First-principles data

r2SCAN+rVV10 gives rhombohedral C60 polymer (C) (#166) a B_0 of 56 GPa. Experimentally, C (diamond, Fd-3m) has a bulk modulus of 442 GPa (ultrasonic measurement).
r2SCAN+rVV10 gives bismuth cadmium selenide (Bi4CdSe7) (#12) a B_0 of 41 GPa.
r2SCAN predicts that Rb3Nb(O2)4 (#121) has a B_0 of 34 GPa.
r2SCAN+rVV10 predicts that AgAlSiTe4 (#82) has a B_0 of 35 GPa.
r2SCAN gives lithium zinc niobium oxide (Li2ZnNb4O12) (#1) a B_0 of 122 GPa.
r2SCAN predicts that Zr3Ag4Zn2 (Cccm) has a B_0 of 113 GPa.
r2SCAN+rVV10 predicts that aluminum selenide (Al2Se) (#164) has a B_0 of 64 GPa.
r2SCAN predicts that ruthenium tantalum oxide (RuTaO4) (#12) has a B_0 of 226 GPa.
r2SCAN predicts that Cu3Zn4Ga intermetallic (#187) has a B_0 of 120 GPa.
r2SCAN+U predicts that aluminum tungsten oxide (AlWO4) (#12) has a B_0 of 265 GPa.
r2SCAN predicts that L12 LiAl3 has a B_0 of 70 GPa.
r2SCAN predicts that titanium iridium oxide (TiIrO4) (#65) has a B_0 of 264 GPa.
r2SCAN predicts that sulvanite Cu3NbTe4 (P-43m) has a B_0 of 34 GPa.
r2SCAN predicts that Ag2CdSiSe3S (#31) has a B_0 of 54 GPa.
r2SCAN gives lithium palladium antimonide (Li3Pd4Sb) (#139) a B_0 of 99 GPa.
r2SCAN+rVV10 gives copper indium aluminum selenide (CuIn4AlSe8) (#111) a B_0 of 38 GPa.
r2SCAN+rVV10 gives tin sulfide (SnS2) (#166) a B_0 of 35 GPa. Experiment gives SnS2 (P-3m1) a bulk modulus of 27.9 GPa.
r2SCAN gives silver tantalum oxide (AgTa3O8) (#14) a B_0 of 143 GPa.
r2SCAN gives lutetium gallium oxide (Lu3Ga5O12) (#230) a B_0 of 182 GPa.
r2SCAN gives Ta9O21(PO4) (#82) a B_0 of 198 GPa.
r2SCAN predicts that α-MoB has a B_0 of 326 GPa. When MoB (I41/amd) is measured, the bulk modulus is 311 GPa (powder, angle-dispersive X-ray diffraction in a diamond anvil cell).
r2SCAN predicts that Sc2AsSe (#166) has a B_0 of 88 GPa.
r2SCAN predicts that α-Hf2O(PO4)2 has a B_0 of 92 GPa.
r2SCAN gives AlS (R3m) a B_0 of 25 GPa.